Calculated properties

Meep, on r2SCAN+rVV10 with the gap of HSE06 run on Ti4V2O13 (space group C2/c) finished: extinction ratio of the wire grid at 248 nm = 47.1 dB, wire-grid polarizer transmittance at 248 nm = 39 %
r2SCAN+rVV10 run on Hg1 Mg2 Se4 Zn1 (space group I4̄2m, No. 121), (102)-oriented surface finished: surface energy σ = 0.53 J/m²
Boltzmann equation in r2SCAN+U run on Be2 Cr1 Cu1 O4 (space group P3̄m1, No. 164), temperature: 300 (remark: without scattering by spins) finished: mean phonon thermal conductivity κph at room temperature calculated using r2SCAN with a Hubbard U correction = 79.7 W/m·K, minimum over directions of the lattice thermal conductivity κl at room temperature from Boltzmann transport using r2SCAN with a Hubbard U correction = 51.49 W/m·K, κL,max/κL,min at room temperature from the r²SCAN+U phonon BTE = 1.82
r²SCAN run on V2Cr2C3 (space group Cmcm) finished: E_f = -0.26 eV/atom
r²SCAN run on Mo1 Si2 (space group P6₂22, No. 180) finished: E_f = -0.45 eV/atom [lab value: Mo1 Si2 (I4/mmm): formation enthalpy = -132 kJ/mol (298 K, Knudsen effusion)]
Boltzmann equation in the hybrid HSE06 run on Cs3 Cu5 O4 (space group C2/m, No. 12), temperature: 300 finished: average lattice thermal conductivity at room temperature from the Boltzmann transport equation (HSE06) = 0.41 W/m·K, lattice thermal conductivity along the least conductive direction at room temperature (BTE, HSE06) = 0.24 W/m·K, κph anisotropy ratio (max/min, 300 K, HSE06-BTE) = 2.50, average fractional linewidth Γ/ω at room temperature from the HSE06 phonon BTE = 6.92 %, wave-like tunneling fraction of κL at room temperature from the Boltzmann transport equation with HSE06 = 34.92 %
r2SCAN+D4 run on Li4Ag2Te3 (space group P-3m1) finished: calculated smallest valence-to-conduction band separation at the same k-point = 1.72 eV
r2SCAN+D4 run on Au1 Li1 Se1 (space group P4/nmm, No. 129) finished: ρ = 8.24 g/cc, energy relative to competing phases = 265 meV atom⁻¹, density of states at the Fermi level = 0.00 per eV per atom
r²SCAN run on 2H-MoTe₂ (space group P6₃/mmc, No. 194) finished: net magnetic moment μ = 0.00 Bohr magnetons per atom
r²SCAN run on Na1 Nb1 O5 Si1 (space group Pna2₁, No. 33) finished: modulus of rigidity = 48 GPa, E = 110 GPa
G0W0 with spin-orbit coupling run on Bi2 Na4 Sr1 (space group Fd3̄m, No. 227) finished: calculated band gap = 0.79 eV
DD-r2SCANH with spin-orbit coupling run on Ca1 Pb1 Se2 (space group R3̄m, No. 166) finished: minimum direct energy gap less the fundamental gap with the dielectric-dependent hybrid DD-r²SCANH = 0.00 eV
r²SCAN run on Na2TaNbO4 (space group Pm) finished: modulus of rigidity = 92 GPa, E = 226 GPa
ensemble Monte Carlo (on r2SCAN's valleys corrected by HSE06) run on Cd2 Mg1 Te3 (space group Cc, No. 9) finished: electron drift velocity under an applied field of 100 kV/cm = 0.63 10⁷ cm/s
HSE run on Ca1 Co2 Ni1 O6 (space group C2/m, No. 12) finished: calculated smallest valence-to-conduction band separation at the same k-point = 2.84 eV
r²SCAN run on NbMoCH (space group P4/mmm, No. 123) finished: ρ = 8.22 g/cc, energy relative to competing phases = 133 meV atom⁻¹, atomisation energy per atom = 5.76 eV/atom, density of states at the Fermi level = 0.41 per eV per atom
r²SCAN run on Na4Ca(CN2)3 (space group Im-3m) finished: E_f = -0.74 eV/atom
r²SCAN run on Be3 Ni1 Ta2 (space group R3̄m, No. 166), (123̄2)-oriented surface finished: E_vac − EF = 4.22 eV
r²SCAN run on Bi2 S2 Te1 (space group R3m, No. 160), (112̄0)-oriented surface finished: surface energy σ = 0.37 J/m²
optB86b-vdW run on In2 Se3 (space group Cm, No. 8) finished: ρ = 5.91 g/cc, energy relative to competing phases = -21 meV atom⁻¹ [lab value: In2 Se3 (orthorhombic): density = 5.67 g/cm³]
r²SCAN run on Gd3 O1 Zn1 (space group Pm3̄m, No. 221) finished: E_f = -1.28 eV/atom
r2SCAN, for the best-conducting or the mean polarisation run on Ba2Au3Zn (space group Fmmm) (remark: above a zero of ε1 at 3.44 eV that is too damped to count) finished: lowest plasmon energy (best-conducting or mean polarization) = 7.22 eV
r²SCAN run on Ag2 Ge1 Hg1 S4 (space group I4̄, No. 82) finished: modulus of rigidity = 14 GPa, E = 40 GPa
r²SCAN run on Mo1 Si2 V5 (space group P4̄m2, No. 115) finished: ρ = 6.46 g/cc, energy relative to competing phases = 2 meV atom⁻¹, atomisation energy per atom = 5.30 eV/atom, density of states at the Fermi level = 1.12 per eV per atom
r²SCAN run on Ge5 K20 Na1 O4 (space group F4̄3m, No. 216) finished: difference in %R between polarizations (λ = 633 nm) = 0 points, average interband ε2 from 800 to 2500 nm = 12.0, volume-normalized absorption cross-section of a small spherical particle in water, averaged over λ = 700–1350 nm = 28.7 μm² per μm³, volume-normalized absorption cross-section of a small spherical particle in water, averaged over λ = 400–700 nm = 31.9 μm² per μm³
r²SCAN run on Mg2 Pd1 (space group P6₂22, No. 180) finished: E_f = -0.46 eV/atom
r2SCAN+U run on Cu1 Fe1 Lu2 O6 (space group P2₁/c, No. 14) finished: atomic volume = 10.8 Å3/atom
r²SCAN run on O6 Sr4 Ta1 (space group I4/mcm, No. 140) finished: net magnetic moment μ = 0.00 Bohr magnetons per atom
r²SCAN run on B1 Ta1 W2 (space group Cmcm, No. 63), (111)-oriented surface finished: surface energy σ = 3.45 J/m²
a photodiode's simulation (drift-diffusion, with HSE06's gap and carriers and r2SCAN+rVV10's spectrum) run on As2 In3 P1 (space group Imm2, No. 44), wavelength: 850, thickness: 1500, diameter: 30, bias: 3, gap: HSE06, bands: hse06 finished: bandwidth (BW) as a photodiode = 36.46 GHz, QE (λ = 850 nm) = 100 %, bandwidth-efficiency product (BEP) = 36.40 GHz, J_sat = 4539.2 A/cm²
HSE run on Ba1 K1 O6 W1 Y1 (space group P4₂/mmc, No. 131) finished: calculated smallest valence-to-conduction band separation at the same k-point = 3.92 eV, calculated band-gap energy (incl. SOC) = 3.91 eV
r2SCAN+rVV10 run on CuCdMnPtO6 (space group Pmma), temperature: 300 (remark: without scattering by spins) finished: max. principal κL (300 K, BTE, r2SCAN) = 28.27 W/m·K, average lattice thermal conductivity κL at room temperature without isotope scattering (Boltzmann transport equation, r2SCAN) = 18.89 W/m·K, κph,a (300 K, r2SCAN BTE) = 15.49 W/m·K, phonon thermal conductivity along b at room temperature from r²SCAN Boltzmann transport calculations = 28.27 W/m·K, lattice thermal conductivity along the c axis at room temperature (BTE, r2SCAN) = 11.88 W/m·K